Relaxed structures from a DFT study of interstitial N in Bi2Te3 (R-3m)

They can include metastable forms and reference structures, such as a clean host or a free molecule. Learned potentials proposed many of the starting structures, and made any amorphous part.

A periodic cell (20 Bi, 1 N and 30 Te atoms, charge +1), relaxed in r2SCAN+rVV10 with forces of up to 0.22 eV/Å left:
51
Lattice="-10.9873 3.8061 0 -2.1975 6.3435 -10.4599 -2.1975 -8.8809 -10.4599" pbc="T T T"
Bi -8.88 -0.084 -18.918
Bi -13.168 -0.033 -18.902
Te -11.024 -1.341 -17.153
Te -6.64 -1.312 -17.185
Te -13.299 2.517 -17.203
Te -8.796 -2.477 -14.368
Te -13.161 -2.472 -14.337
Te -4.401 -2.477 -14.316
Te -10.997 1.33 -14.319
Te -6.569 1.31 -14.295
Te -13.158 5.072 -14.283
Te -8.738 5.074 -14.248
Bi -6.621 -3.785 -12.606
Bi -10.986 -3.747 -12.577
Bi -13.209 0.034 -12.557
Bi -8.833 0.015 -12.636
Bi -13.157 7.519 -12.583
Bi -4.416 -0.008 -12.524
Bi -10.958 3.772 -12.503
Bi -6.571 3.769 -12.474
Te -4.474 -5.21 -10.691
Te -2.211 -8.835 -10.454
Te -8.813 -5.066 -10.525
Te -11.03 -1.251 -10.525
Te -6.643 -1.264 -10.507
Te -2.239 -1.299 -10.454
Te -10.966 6.316 -10.473
Te -6.551 6.32 -10.524
Te -8.7 2.46 -10.417
Te -4.354 2.499 -10.434
Bi -4.587 -2.812 -8.752
Bi -2.274 -6.509 -8.625
Bi -8.879 -2.582 -8.465
Bi -8.761 5.023 -8.471
Bi -11.025 1.292 -8.353
Bi -4.435 5.015 -8.42
Bi -6.528 1.186 -8.296
Bi -2.157 1.281 -8.314
N -3.855 -1.857 -6.881
Te -6.695 -3.908 -6.777
Te -8.83 -0.089 -6.658
Te -6.614 3.724 -6.664
Te -10.903 3.794 -6.65
Te -2.197 3.81 -6.666
Te -2.446 -3.319 -6.518
Te -4.111 0.068 -6.201
Te -4.396 2.559 -3.896
Te -2.132 -1.279 -3.825
Te -8.77 2.557 -3.817
Bi -2.204 1.262 -2.18
Bi -6.597 1.243 -2.082

A periodic cell (20 Bi, 1 N and 30 Te atoms, charge +3), relaxed in r2SCAN+rVV10 with forces of up to 0.16 eV/Å left:
51
Lattice="-10.9873 3.8061 0 -2.1975 6.3435 -10.4599 -2.1975 -8.8809 -10.4599" pbc="T T T"
Bi -8.852 -0.097 -18.929
Bi -13.139 -0.041 -18.902
Te -6.621 -1.33 -17.177
Te -13.268 2.472 -17.182
Te -10.997 -1.331 -17.14
Te -13.172 -2.511 -14.367
Te -8.812 -2.505 -14.39
Te -10.985 1.323 -14.374
Te -4.401 -2.493 -14.334
Te -6.616 1.276 -14.263
Te -13.178 5.056 -14.305
Te -8.788 5.037 -14.235
Bi -8.91 -0.016 -12.668
Bi -11 -3.775 -12.584
Bi -6.653 -3.765 -12.639
Bi -13.186 0.064 -12.59
Bi -4.406 -0.027 -12.522
Bi -11 3.749 -12.519
Bi -13.097 7.446 -12.542
Bi -6.666 3.69 -12.444
Te -4.426 -5.207 -10.671
Te -2.208 -8.868 -10.459
Te -8.799 -5.079 -10.527
Te -2.249 -1.378 -10.515
Te -11.028 -1.287 -10.513
Te -6.659 -1.311 -10.538
Te -10.987 6.288 -10.484
Te -6.537 6.315 -10.52
Te -8.777 2.438 -10.383
Te -4.367 2.473 -10.439
Bi -4.675 -2.751 -8.808
Bi -2.214 -6.585 -8.617
Bi -8.888 -2.604 -8.47
Bi -4.425 5.026 -8.419
Bi -8.722 5.062 -8.429
Bi -6.562 1.235 -8.313
Bi -10.977 1.326 -8.274
Bi -2.181 1.31 -8.278
N -3.61 -1.662 -7.123
Te -6.646 -3.89 -6.766
Te -8.809 -0.092 -6.659
Te -6.612 3.722 -6.653
Te -2.176 3.81 -6.668
Te -10.875 3.834 -6.632
Te -2.422 -2.978 -6.166
Te -4.228 0.129 -6.247
Te -4.402 2.516 -3.925
Te -2.163 -1.323 -3.839
Te -8.772 2.512 -3.81
Bi -2.219 1.384 -2.177
Bi -6.598 1.216 -2.072

A periodic cell (20 Bi, 1 N and 30 Te atoms, charge +2, atomic moments summing to 0.6 μB), relaxed in r2SCAN+rVV10 with forces of up to 0.19 eV/Å left:
51
Lattice="-10.9873 3.8061 0 -2.1975 6.3435 -10.4599 -2.1975 -8.8809 -10.4599" pbc="T T T"
Bi -8.86 -0.065 -18.896
Bi -13.141 -0.021 -18.896
Te -6.628 -1.316 -17.168
Te -13.288 2.509 -17.194
Te -11.013 -1.337 -17.132
Te -8.806 -2.496 -14.373
Te -13.178 -2.516 -14.347
Te -4.411 -2.488 -14.325
Te -11.008 1.329 -14.349
Te -6.603 1.308 -14.277
Te -13.177 5.072 -14.28
Te -8.777 5.051 -14.221
Bi -10.993 -3.771 -12.586
Bi -6.634 -3.785 -12.611
Bi -13.211 0.036 -12.578
Bi -8.873 -0.003 -12.648
Bi -13.164 7.503 -12.569
Bi -4.436 -0.013 -12.526
Bi -11.001 3.753 -12.492
Bi -6.594 3.761 -12.455
Te -4.468 -5.218 -10.684
Te -8.804 -5.064 -10.516
Te -11.036 -1.257 -10.519
Te -6.664 -1.277 -10.529
Te -2.253 -1.336 -10.486
Te -10.974 6.306 -10.461
Te -6.561 6.317 -10.494
Te -2.202 -8.849 -10.444
Te -8.708 2.454 -10.391
Te -4.359 2.485 -10.428
Bi -4.638 -2.808 -8.788
Bi -2.267 -6.526 -8.625
Bi -8.88 -2.581 -8.466
Bi -10.989 1.299 -8.352
Bi -8.735 5.043 -8.441
Bi -4.419 5.025 -8.415
Bi -6.531 1.208 -8.282
Bi -2.121 1.3 -8.301
N -3.679 -1.716 -7.077
Te -6.679 -3.874 -6.743
Te -8.825 -0.08 -6.657
Te -2.168 3.813 -6.67
Te -6.596 3.724 -6.649
Te -10.891 3.786 -6.642
Te -2.451 -3.246 -6.513
Te -4.103 0.11 -6.205
Te -4.404 2.522 -3.906
Te -2.155 -1.295 -3.821
Te -8.779 2.534 -3.809
Bi -2.217 1.262 -2.184
Bi -6.603 1.227 -2.077

A periodic cell (38 Bi, 1 N and 57 Te atoms, charge -1), relaxed in r2SCAN+rVV10 with forces of up to 0.13 eV/Å left:
96
Lattice="-4.3949 10.1496 -10.4599 -15.3822 3.8061 0 -4.3949 12.687 10.4599" pbc="T T T"
Te -4.389 10.163 -9.822
Bi -13.194 12.679 -8.431
Bi -8.776 12.68 -8.416
Bi -17.454 12.61 -8.26
Te -4.381 7.568 -6.658
Te -10.966 11.42 -6.727
Te -6.605 11.424 -6.655
Te -13.17 15.207 -6.717
Te -8.767 15.209 -6.718
Te -15.217 11.319 -6.616
Te -17.533 15.233 -6.624
Te -10.955 6.349 -3.768
Te -6.563 6.329 -3.652
Te -17.565 10.165 -3.696
Te -13.14 10.163 -3.674
Te -8.791 10.154 -3.659
Te -4.4 10.155 -3.692
Te -15.353 13.961 -3.692
Te -10.967 14.002 -3.69
Te -6.583 13.994 -3.689
Te -17.57 17.787 -3.705
Te -13.171 17.795 -3.71
Te -8.77 17.81 -3.736
Bi -4.335 5.03 -1.999
Bi -8.803 5.093 -2.014
Bi -10.969 8.826 -2.006
Bi -15.348 8.904 -1.995
Bi -6.57 8.88 -1.975
Bi -17.558 12.7 -2.002
Bi -13.134 12.715 -1.988
Bi -8.766 12.709 -1.992
Bi -19.757 16.517 -2.004
Bi -15.345 16.512 -2.012
Bi -10.918 16.57 -2.033
Bi -6.604 16.563 -2.025
Bi -17.546 20.322 -2.002
Bi -13.16 20.323 -1.996
Te -11.046 3.814 0.046
Te -6.567 3.8 0.028
Te -2.12 3.767 0.045
Te -13.211 7.558 0.04
Te -8.784 7.602 0.047
Te -4.372 7.615 0.032
Te -15.367 11.41 0.002
Te -10.964 11.415 0.028
Te -6.584 11.43 0.022
Te -17.567 15.229 0.002
Te -13.177 15.256 0.011
Te -8.771 15.255 0.005
Te -19.77 19.038 0.013
Te -15.358 19.045 0.003
Te -10.96 19.097 0.021
Te -17.55 22.838 0.024
Te -13.118 22.824 0.033
Te -21.984 22.92 0.032
Bi -6.594 6.319 2.048
Bi -17.572 10.134 2.039
Bi -13.19 10.128 2.027
Bi -4.398 10.131 2.032
Bi -15.374 13.965 2.034
Bi -10.999 13.962 2.019
Bi -6.596 13.968 2.042
Bi -17.595 17.759 2.022
Bi -13.169 17.787 2.049
Bi -8.792 17.787 2.038
Bi -19.767 21.576 2.02
Bi -11.014 6.321 2.065
Bi -8.8 10.141 2.054
Bi -15.339 21.557 2.067
Bi -15.379 6.487 2.219
Bi -11.101 21.498 2.173
Te -10.986 8.881 3.749
Te -6.575 8.858 3.741
Te -17.575 12.689 3.72
Te -13.16 12.693 3.715
Te -8.798 12.702 3.729
Te -19.768 16.488 3.73
Te -15.366 16.486 3.705
Te -10.976 16.499 3.727
Te -6.588 16.505 3.728
Te -17.567 20.28 3.704
Te -15.363 9.065 3.861
Te -13.293 20.217 3.908
Te -6.638 11.406 6.618
Te -17.471 15.183 6.604
Te -19.763 19.128 6.601
Te -10.97 11.444 6.76
Te -15.357 11.467 6.773
Te -13.14 15.237 6.782
Te -8.721 15.234 6.752
Bi -4.346 10.42 8.343
Bi -17.749 17.648 8.313
Bi -6.31 13.84 8.367
Bi -10.877 13.994 8.444
Bi -15.317 13.971 8.488
N -19.705 16.515 9.055

A periodic cell (38 Bi, 1 N and 57 Te atoms, charge +1), relaxed in r2SCAN+rVV10 with forces of up to 0.11 eV/Å left:
96
Lattice="-4.3949 10.1496 -10.4599 -15.3822 3.8061 0 -4.3949 12.687 10.4599" pbc="T T T"
Bi -13.2 12.667 -8.46
Bi -8.837 12.643 -8.411
Bi -17.594 12.666 -8.431
Te -8.8 15.203 -6.773
Te -4.366 7.596 -6.71
Te -15.368 11.417 -6.745
Te -10.995 11.416 -6.719
Te -6.583 11.428 -6.712
Te -17.575 15.214 -6.735
Te -13.22 15.189 -6.749
Te -6.62 6.336 -3.806
Te -17.566 10.188 -3.767
Te -8.813 10.175 -3.765
Te -10.984 6.356 -3.72
Te -13.181 10.196 -3.717
Te -4.401 10.184 -3.745
Te -15.366 13.972 -3.722
Te -10.973 13.999 -3.694
Te -6.572 13.971 -3.703
Te -8.743 17.739 -3.667
Te -17.574 17.754 -3.71
Te -13.128 17.727 -3.645
Bi -4.398 5.002 -2.207
Bi -6.603 8.867 -2.115
Bi -8.795 12.694 -2.069
Bi -13.163 5.133 -1.975
Bi -8.776 5.056 -2.043
Bi -10.975 8.891 -2.024
Bi -15.376 8.972 -2.031
Bi -17.583 12.728 -2.028
Bi -13.172 12.706 -1.999
Bi -19.749 16.494 -2.005
Bi -15.393 16.461 -2.005
Bi -6.539 16.476 -1.967
Bi -17.557 20.283 -2.005
Bi -13.173 20.263 -1.971
Bi -8.731 20.262 -1.994
Bi -10.949 16.492 -1.929
Te -4.438 7.386 -0.215
Te -6.571 3.758 -0.052
Te -15.377 3.828 0.007
Te -10.971 3.817 -0.002
Te -2.204 3.84 0.024
Te -8.796 7.594 -0.035
Te -13.198 7.668 0.01
Te -10.994 11.414 0.001
Te -6.607 11.402 0.014
Te -15.398 11.469 0.008
Te -17.603 15.221 0.028
Te -13.147 15.239 0.03
Te -15.349 19.041 0.023
Te -10.902 19.045 0.033
Te -21.937 22.827 0.036
Te -17.562 22.818 -0.002
Te -13.132 22.847 -0.006
Te -8.672 15.139 0.134
Te -19.746 18.999 0.069
Bi -4.591 9.866 1.697
Bi -17.653 9.974 1.858
Bi -15.382 6.31 2.04
Bi -11.032 6.341 2
Bi -6.677 6.257 2.002
Bi -8.873 10.099 2.042
Bi -13.236 10.171 2.04
Bi -13.135 17.766 2.025
Bi -19.761 21.556 2.031
Bi -15.338 21.574 2.012
Bi -11.002 13.926 2.057
Bi -15.431 14.026 2.115
Bi -8.767 17.715 2.066
Bi -10.966 21.574 2.069
Bi -6.54 13.904 2.175
Bi -17.55 17.838 2.166
N -19.017 14.835 3.325
Te -6.643 8.795 3.657
Te -15.45 8.894 3.684
Te -11.031 8.856 3.74
Te -13.163 20.305 3.735
Te -8.797 12.619 3.76
Te -13.219 12.688 3.764
Te -10.958 16.467 3.75
Te -6.531 16.466 3.783
Te -15.281 16.55 3.767
Te -17.511 20.365 3.757
Te -17.776 13.31 3.937
Te -19.462 16.641 4.175
Te -8.777 15.083 6.626
Te -6.551 11.327 6.713
Te -13.162 15.199 6.725
Te -19.76 19.078 6.74
Te -15.391 11.422 6.756
Te -10.965 11.35 6.753
Te -17.531 15.296 6.809
Bi -6.56 13.832 8.31
Bi -10.945 13.926 8.401
Bi -15.325 13.944 8.456

A periodic cell (38 Bi, 1 N and 57 Te atoms, atomic moments summing to 0.7 μB), relaxed in r2SCAN+rVV10 with forces of up to 0.25 eV/Å left:
96
Lattice="-4.3949 10.1496 -10.4599 -15.3822 3.8061 0 -4.3949 12.687 10.4599" pbc="T T T"
Bi -8.728 12.698 -8.476
Bi -17.593 12.666 -8.447
Bi -13.201 12.671 -8.419
Te -4.398 7.584 -6.761
Te -6.539 11.39 -6.779
Te -17.586 15.199 -6.758
Te -15.381 11.388 -6.722
Te -10.909 11.421 -6.749
Te -13.215 15.215 -6.737
Te -8.854 15.176 -6.687
Te -12.795 9.993 -4.361
Te -10.891 6.247 -3.761
Te -8.635 10.145 -3.755
Te -6.584 6.344 -3.712
Te -17.615 10.18 -3.715
Te -4.432 10.18 -3.733
Te -11.095 13.824 -3.691
Te -6.622 13.946 -3.708
Te -15.445 14.009 -3.718
Te -8.825 17.748 -3.729
Te -17.6 17.787 -3.717
Te -13.191 17.761 -3.729
N -13.928 10.583 -2.816
Bi -10.874 8.843 -2.294
Bi -17.64 12.731 -2.075
Bi -6.596 16.5 -2.051
Bi -8.767 20.308 -2.062
Bi -8.724 5.035 -1.984
Bi -13.174 5.137 -2.023
Bi -4.387 5.095 -2.039
Bi -6.538 8.85 -1.96
Bi -8.832 12.674 -2.01
Bi -11.011 16.422 -2.041
Bi -19.785 16.52 -2.009
Bi -15.389 16.525 -2.033
Bi -17.559 20.325 -2.031
Bi -13.138 20.313 -2.044
Bi -15.372 9.136 -1.865
Bi -13.399 12.577 -1.932
Te -10.966 3.793 0.017
Te -6.569 3.772 0.02
Te -2.188 3.836 0.02
Te -8.788 7.601 -0.017
Te -13.148 7.66 -0.029
Te -11.044 11.385 -0.03
Te -6.599 11.402 0.009
Te -17.593 15.215 0.011
Te -13.237 15.231 0.03
Te -8.806 15.195 -0.02
Te -19.79 19.034 -0.013
Te -10.983 18.984 -0.042
Te -15.375 19.055 -0.014
Te -21.972 22.827 -0.01
Te -17.57 22.845 -0.003
Te -13.134 22.844 -0.031
Te -4.375 7.585 0.051
Te -15.501 11.498 0.139
Bi -15.353 6.342 1.965
Bi -11.026 6.334 2.016
Bi -6.655 6.339 2.007
Bi -13.239 10.142 2.048
Bi -8.856 10.142 1.998
Bi -4.443 10.129 2.033
Bi -11.031 13.905 1.963
Bi -6.626 13.926 2.024
Bi -17.607 17.71 1.961
Bi -8.822 17.732 2.019
Bi -13.189 17.753 1.993
Bi -19.801 21.555 2.013
Bi -15.365 21.574 1.978
Bi -10.995 21.551 2.004
Bi -15.425 13.994 2.129
Bi -17.659 10.116 2.163
Te -11.015 8.871 3.719
Te -6.647 8.869 3.704
Te -13.192 12.684 3.74
Te -8.822 12.665 3.704
Te -19.778 16.493 3.708
Te -15.394 16.544 3.737
Te -11.005 16.465 3.689
Te -6.596 16.473 3.707
Te -17.558 20.255 3.671
Te -13.169 20.314 3.697
Te -15.384 8.829 3.752
Te -17.623 12.687 3.791
Te -15.39 11.426 6.729
Te -10.972 11.428 6.728
Te -6.568 11.454 6.711
Te -13.159 15.214 6.747
Te -17.566 15.262 6.742
Te -8.774 15.254 6.722
Te -19.696 19.2 6.762
Bi -15.368 13.966 8.431
Bi -10.938 13.953 8.439
Bi -6.499 14.036 8.37
Te -19.75 16.5 10.415

A periodic cell (38 Bi, 1 N and 57 Te atoms, charge +2, atomic moments summing to 0.6 μB), relaxed in r2SCAN+rVV10:
96
Lattice="-4.3949 10.1496 -10.4599 -15.3822 3.8061 0 -4.3949 12.687 10.4599" pbc="T T T"
Bi -13.222 12.66 -8.469
Bi -8.845 12.642 -8.414
Bi -17.6 12.662 -8.432
Te -15.381 11.404 -6.753
Te -8.817 15.192 -6.765
Te -4.379 7.605 -6.716
Te -11.012 11.412 -6.725
Te -6.602 11.419 -6.709
Te -17.582 15.2 -6.732
Te -13.234 15.176 -6.747
Te -6.634 6.319 -3.809
Te -17.574 10.18 -3.759
Te -8.825 10.164 -3.763
Te -10.997 6.353 -3.711
Te -13.189 10.18 -3.716
Te -4.415 10.172 -3.747
Te -15.385 13.959 -3.725
Te -10.991 13.997 -3.703
Te -6.597 13.96 -3.715
Te -17.585 17.742 -3.717
Te -13.159 17.723 -3.671
Te -8.752 17.761 -3.699
Bi -4.414 4.991 -2.203
Bi -6.613 8.849 -2.125
Bi -8.822 12.687 -2.08
Bi -13.169 5.148 -1.962
Bi -8.788 5.053 -2.029
Bi -10.981 8.885 -2.013
Bi -15.374 8.979 -2.005
Bi -17.599 12.7 -2.042
Bi -13.19 12.688 -2
Bi -19.774 16.494 -2.019
Bi -15.414 16.453 -2.018
Bi -10.949 16.526 -1.99
Bi -6.542 16.482 -1.998
Bi -17.56 20.287 -2.028
Bi -13.144 20.306 -2.033
Bi -8.723 20.279 -1.982
Te -4.447 7.392 -0.199
Te -6.581 3.749 -0.052
Te -0.015 0.026 0.007
Te -10.984 3.812 0
Te -2.211 3.854 0.044
Te -8.806 7.59 -0.025
Te -13.208 7.674 0.026
Te -11.005 11.413 0.012
Te -6.631 11.395 0.002
Te -15.41 11.475 0.015
Te -17.629 15.226 0.038
Te -13.151 15.232 0.031
Te -19.763 19.006 0.023
Te -10.929 19.043 0.023
Te -15.325 19.065 -0.022
Te -21.959 22.821 0.017
Te -17.567 22.813 -0.013
Te -13.147 22.846 -0.019
Te -8.681 15.14 0.129
Bi -4.636 9.847 1.657
Bi -17.66 9.973 1.887
Bi -6.696 6.233 2
Bi -11.043 6.335 2.004
Bi -8.9 10.083 2.039
Bi -13.256 10.177 2.049
Bi -15.359 14.101 2.041
Bi -13.093 17.796 2.047
Bi -17.452 17.861 1.967
Bi -19.769 21.548 2.018
Bi -15.343 21.593 2.005
Bi -15.391 6.309 2.052
Bi -10.997 13.92 2.059
Bi -6.587 13.919 2.104
Bi -8.767 17.732 2.056
Bi -10.971 21.585 2.059
N -19.161 14.754 3.468
Te -6.646 8.778 3.644
Te -15.457 8.886 3.705
Te -11.051 8.851 3.745
Te -8.792 12.621 3.742
Te -15.299 16.584 3.727
Te -17.527 20.327 3.703
Te -13.172 20.318 3.74
Te -13.226 12.713 3.758
Te -10.956 16.469 3.755
Te -6.548 16.463 3.759
Te -17.743 13.343 3.902
Te -19.384 16.674 4.052
Te -8.79 15.101 6.617
Te -15.397 11.427 6.739
Te -10.971 11.364 6.728
Te -6.532 11.362 6.676
Te -13.181 15.205 6.724
Te -17.549 15.301 6.824
Te -19.763 19.087 6.756
Bi -6.559 13.849 8.305
Bi -10.955 13.928 8.399
Bi -15.327 13.95 8.456

A periodic cell (38 Bi and 57 Te atoms), relaxed in r2SCAN+rVV10:
95
Lattice="-4.3949 10.1496 -10.4599 -15.3822 3.8061 0 -4.3949 12.687 10.4599" pbc="T T T"
Bi -13.206 12.673 -8.461
Bi -17.597 12.68 -8.441
Bi -8.813 12.675 -8.447
Te -10.994 11.416 -6.755
Te -13.192 15.21 -6.756
Te -8.804 15.214 -6.756
Te -4.386 7.607 -6.74
Te -15.379 11.413 -6.749
Te -6.598 11.421 -6.739
Te -17.589 15.219 -6.746
Te -10.989 6.363 -3.73
Te -6.601 6.353 -3.749
Te -17.579 10.173 -3.747
Te -13.189 10.179 -3.722
Te -8.802 10.173 -3.736
Te -4.402 10.167 -3.734
Te -15.378 13.968 -3.725
Te -10.984 13.981 -3.72
Te -6.601 13.963 -3.718
Te -17.578 17.763 -3.719
Te -13.169 17.769 -3.715
Te -8.778 17.772 -3.72
Bi -4.385 5.077 -2.065
Bi -13.168 5.096 -2.027
Bi -8.783 5.078 -2.036
Bi -15.379 8.909 -2.028
Bi -10.984 8.899 -2.029
Bi -6.591 8.885 -2.049
Bi -17.58 12.7 -2.031
Bi -13.172 12.708 -2.016
Bi -8.789 12.696 -2.028
Bi -19.77 16.501 -2.022
Bi -15.367 16.489 -2.023
Bi -10.968 16.514 -2.015
Bi -6.568 16.501 -2.02
Bi -17.557 20.299 -2.026
Bi -13.162 20.298 -2.009
Bi -8.751 20.313 -2.036
Te -15.384 3.815 -0.01
Te -10.989 3.807 -0.018
Te -6.588 3.799 -0.025
Te -2.203 3.807 -0.016
Te -13.192 7.625 -0.01
Te -8.796 7.606 -0.02
Te -4.399 7.609 -0.025
Te -15.39 11.429 -0.008
Te -10.994 11.421 0.003
Te -6.597 11.411 -0.009
Te -17.575 15.226 -0.008
Te -13.173 15.237 0.01
Te -8.783 15.219 0.016
Te -19.772 19.029 0.002
Te -15.364 19.037 -0.008
Te -10.971 19.038 0.011
Te -21.969 22.84 -0.002
Te -17.566 22.833 -0.011
Te -13.173 22.838 -0.009
Bi -15.408 6.338 2.01
Bi -11.018 6.334 2.011
Bi -6.626 6.321 2.002
Bi -17.609 10.129 1.998
Bi -8.81 10.132 2.016
Bi -4.415 10.125 2.014
Bi -13.217 10.151 2.031
Bi -11.001 13.942 2.024
Bi -6.605 13.93 2.011
Bi -15.402 13.956 2.038
Bi -17.593 17.743 2.041
Bi -8.784 17.742 2.025
Bi -13.179 17.761 2.024
Bi -19.778 21.553 2.021
Bi -15.381 21.561 2.005
Bi -10.991 21.567 2.026
Te -15.406 8.872 3.708
Te -10.998 8.868 3.715
Te -6.596 8.859 3.712
Te -17.587 12.672 3.708
Te -13.194 12.681 3.729
Te -8.785 12.666 3.716
Te -19.775 16.47 3.714
Te -15.38 16.487 3.735
Te -10.976 16.482 3.721
Te -6.57 16.467 3.717
Te -17.567 20.292 3.718
Te -13.177 20.305 3.721
Te -15.379 11.423 6.733
Te -10.972 11.407 6.735
Te -6.58 11.425 6.739
Te -17.563 15.24 6.724
Te -13.177 15.224 6.724
Te -8.783 15.218 6.707
Te -19.767 19.05 6.726
Bi -10.963 13.948 8.42
Bi -15.355 13.963 8.428
Bi -6.564 13.959 8.401

A periodic cell (38 Bi, 1 N and 57 Te atoms, charge -1), relaxed in r2SCAN+rVV10 with forces of up to 0.13 eV/Å left:
96
Lattice="-4.3949 10.1496 -10.4599 -15.3822 3.8061 0 -4.3949 12.687 10.4599" pbc="T T T"
Te -4.379 10.16 -9.829
Bi -13.172 12.68 -8.403
Bi -8.762 12.687 -8.403
Bi -17.455 12.624 -8.259
Te -10.949 11.424 -6.687
Te -13.168 15.222 -6.676
Te -8.771 15.222 -6.689
Te -4.391 7.587 -6.618
Te -15.228 11.342 -6.583
Te -6.606 11.435 -6.619
Te -17.542 15.244 -6.598
Te -8.767 17.789 -3.767
Te -10.975 6.326 -3.726
Te -6.577 6.321 -3.702
Te -17.548 10.143 -3.731
Te -13.133 10.14 -3.714
Te -8.789 10.134 -3.71
Te -4.395 10.149 -3.73
Te -15.356 13.949 -3.735
Te -10.965 13.981 -3.727
Te -6.581 13.997 -3.725
Te -17.568 17.778 -3.738
Te -13.169 17.776 -3.747
Bi -4.351 5.023 -2.025
Bi -8.81 5.077 -2.019
Bi -10.98 8.825 -2.009
Bi -15.349 8.893 -2.006
Bi -6.582 8.87 -1.998
Bi -17.568 12.691 -2.021
Bi -13.148 12.702 -2.011
Bi -8.774 12.698 -2.013
Bi -19.768 16.514 -2.02
Bi -15.357 16.502 -2.027
Bi -10.93 16.557 -2.046
Bi -6.608 16.56 -2.034
Bi -17.56 20.317 -2.017
Bi -13.167 20.315 -2.017
Te -6.559 3.798 0.029
Te -2.126 3.771 0.036
Te -8.778 7.603 0.045
Te -4.373 7.613 0.026
Te -15.366 11.413 0.003
Te -10.968 11.422 0.028
Te -6.584 11.429 0.016
Te -17.569 15.23 0.004
Te -13.172 15.247 0.009
Te -8.772 15.254 0.005
Te -19.767 19.04 0.018
Te -15.359 19.043 -0.002
Te -10.958 19.099 0.018
Te -17.556 22.847 0.017
Te -13.11 22.826 0.029
Te -21.98 22.914 0.035
Te -11.021 3.803 0.064
Te -13.208 7.579 0.058
Bi -4.387 10.139 2.046
Bi -10.984 13.97 2.038
Bi -17.579 17.772 2.047
Bi -19.757 21.588 2.039
Bi -10.996 6.331 2.08
Bi -6.581 6.327 2.057
Bi -17.562 10.14 2.051
Bi -13.18 10.149 2.052
Bi -8.787 10.15 2.063
Bi -15.365 13.975 2.051
Bi -6.588 13.974 2.054
Bi -13.156 17.782 2.051
Bi -8.786 17.793 2.058
Bi -15.338 21.572 2.065
Bi -15.371 6.481 2.21
Bi -11.098 21.504 2.184
Te -10.981 8.895 3.781
Te -6.578 8.87 3.77
Te -17.577 12.698 3.754
Te -13.161 12.72 3.76
Te -8.795 12.708 3.764
Te -19.77 16.505 3.769
Te -15.362 16.497 3.756
Te -10.98 16.51 3.77
Te -6.592 16.515 3.761
Te -17.564 20.298 3.751
Te -15.366 9.052 3.882
Te -13.295 20.23 3.875
Te -6.63 11.392 6.579
Te -17.476 15.203 6.592
Te -19.741 19.104 6.584
Te -10.971 11.432 6.721
Te -15.357 11.465 6.741
Te -13.139 15.222 6.742
Te -8.741 15.224 6.705
Bi -4.358 10.409 8.336
Bi -6.331 13.836 8.345
Bi -10.893 13.982 8.425
Bi -17.758 17.645 8.36
Bi -15.333 13.972 8.473
N -19.734 16.503 9.046

A periodic cell (38 Bi, 1 N and 57 Te atoms, charge +1), relaxed in r2SCAN+rVV10:
96
Lattice="-4.3949 10.1496 -10.4599 -15.3822 3.8061 0 -4.3949 12.687 10.4599" pbc="T T T"
Bi -6.564 8.891 -8.387
Bi -17.58 12.68 -8.413
Bi -13.19 12.673 -8.443
Bi -8.824 12.652 -8.402
Te -4.371 7.612 -6.681
Te -15.371 11.428 -6.704
Te -10.998 11.422 -6.692
Te -6.594 11.43 -6.682
Te -17.574 15.225 -6.689
Te -13.212 15.198 -6.708
Te -8.804 15.219 -6.735
Te -6.613 6.319 -3.837
Te -17.559 10.162 -3.804
Te -13.183 10.184 -3.754
Te -8.81 10.163 -3.794
Te -4.399 10.165 -3.778
Te -15.371 13.956 -3.755
Te -10.98 6.355 -3.746
Te -10.979 13.978 -3.745
Te -6.584 13.96 -3.741
Te -17.57 17.739 -3.744
Te -13.145 17.716 -3.696
Te -8.742 17.75 -3.71
Bi -4.406 4.998 -2.206
Bi -6.612 8.854 -2.125
Bi -8.815 12.689 -2.081
Bi -13.166 5.128 -1.982
Bi -8.786 5.053 -2.05
Bi -10.99 8.89 -2.035
Bi -15.383 8.967 -2.034
Bi -17.594 12.709 -2.047
Bi -13.185 12.699 -2.013
Bi -19.763 16.484 -2.025
Bi -15.403 16.451 -2.014
Bi -10.968 16.485 -1.97
Bi -6.555 16.472 -1.991
Bi -17.569 20.271 -2.022
Bi -13.181 20.254 -2.001
Bi -8.736 20.269 -2.006
Te -4.435 7.392 -0.209
Te -6.571 3.753 -0.052
Te -15.374 3.839 0.016
Te -10.969 3.811 0.001
Te -2.2 3.851 0.039
Te -8.797 7.599 -0.029
Te -13.191 7.661 0.021
Te -10.996 11.424 0.008
Te -6.618 11.401 0.005
Te -15.395 11.471 0.016
Te -17.6 15.209 0.014
Te -13.146 15.237 0.033
Te -15.346 19.037 0.014
Te -10.908 19.041 0.022
Te -21.936 22.829 0.032
Te -17.553 22.813 0.003
Te -13.133 22.845 -0.007
Te -8.691 15.146 0.118
Te -19.746 18.994 0.06
Bi -4.593 9.875 1.712
Bi -17.639 10.008 1.888
Bi -11.015 6.345 2.025
Bi -6.663 6.257 2.01
Bi -13.126 17.776 2.046
Bi -19.753 21.566 2.046
Bi -15.33 21.579 2.026
Bi -15.372 6.323 2.064
Bi -8.861 10.102 2.057
Bi -13.226 10.177 2.061
Bi -10.992 13.929 2.078
Bi -6.545 13.909 2.15
Bi -15.41 14.045 2.122
Bi -8.757 17.73 2.073
Bi -17.532 17.838 2.163
N -19.01 14.821 3.346
Te -6.645 8.793 3.696
Te -15.448 8.913 3.735
Te -11.032 8.865 3.778
Te -8.786 12.624 3.79
Te -13.22 12.696 3.802
Te -10.96 16.481 3.78
Te -6.543 16.465 3.803
Te -15.285 16.566 3.811
Te -13.161 20.319 3.77
Te -17.521 20.369 3.789
Te -17.769 13.3 3.964
Te -19.477 16.631 4.167
Te -8.774 15.085 6.598
Te -10.969 11.341 6.711
Te -6.533 11.343 6.68
Te -15.389 11.405 6.714
Te -13.156 15.192 6.7
Te -19.752 19.076 6.728
Te -17.512 15.286 6.792
Bi -6.569 13.852 8.315
Bi -15.328 13.933 8.448
Bi -10.954 13.911 8.392
